Simulation summary

## ZrSnS4 (space group P21/m)
rVV10 results
volume: 23.5 Å³ per atom

## tetragonal AgPtY<sub>2</sub> (110) (space group No. 123), 5.0 Å slab
r2SCAN+SOC results
calculated band gap: 0.00 eV

## CsHPtF6 (space group C2), neutral F interstitial, 36-atom cell, from the pure elements
PBEsol results
defect formation energy: -0.99 eV

## cubic BiTa<sub>3</sub>K<sub>4</sub>O<sub>12</sub> (space group No. 229), molybdenum on the tantalum site, site fraction 1/6
r²SCAN results
lattice constant a: 8.090 Å
mean distance from the doped site to its 6 nearest neighbours: 1.934 Å
change in volume per atom: 1.237 %

## monoclinic InYI<sub>6</sub> (space group No. 5), isolated sheet, 3 ML
HSE06+D3 results
cleavage energy: 0.12 J/m²

## orthorhombic HfCuKS<sub>3</sub> (space group No. 63), antimony on the hafnium site, site fraction 1/6
r²SCAN results
calculated widest gap near the Fermi level: 1.144 eV
calculated gap between filled and empty levels: 0.000 eV
expt.: undoped HfCuKS3 (Cmcm): band gap 1.7 eV (powder, diffuse reflectance)

## monoclinic WSi<sub>5</sub>C<sub>6</sub> (space group No. 3), nitrogen on the carbon site (next to 3 Si and 1 W), site fraction 1/12
PBEsol results
substitution energy: -0.83 eV

## tetragonal Cu<sub>3</sub>Ag<sub>4</sub> (100) (space group No. 107), 7.1 Å slab
r2SCAN+SOC results
remark: doubtful
density of states within about 0.2 eV of the Fermi level: 0.305 states/eV per atom

## triclinic HfSeTe (space group No. 1), neutral selenium vacancy (site 1 of 5), 30-atom supercell, referenced to the pure elements
PET-OMAD-S (machine-learned potential) results
remark: doubtful: it includes the strain energy of another functional's geometry
defect formation energy: 3.36 eV

## rhombohedral IrF<sub>3</sub> (iridium trifluoride) (space group No. 167), (11-20) surface, 4.9 Å slab
r²SCAN results
surface energy: 1.37 J/m²

## ZnTi<sub>2</sub>N MAX phase, silicon on the zinc site, site fraction 1/8
SG4 results
density of states within about 0.4 eV of the Fermi level: 0.500 states/eV per atom

## hexagonal Fe<sub>2</sub>Yb (10-10) (space group No. 194), 8.6 Å slab
optPBE-vdW results
remark: doubtful: it includes the strain energy of another functional's geometry
surface energy: 1.02 J/m²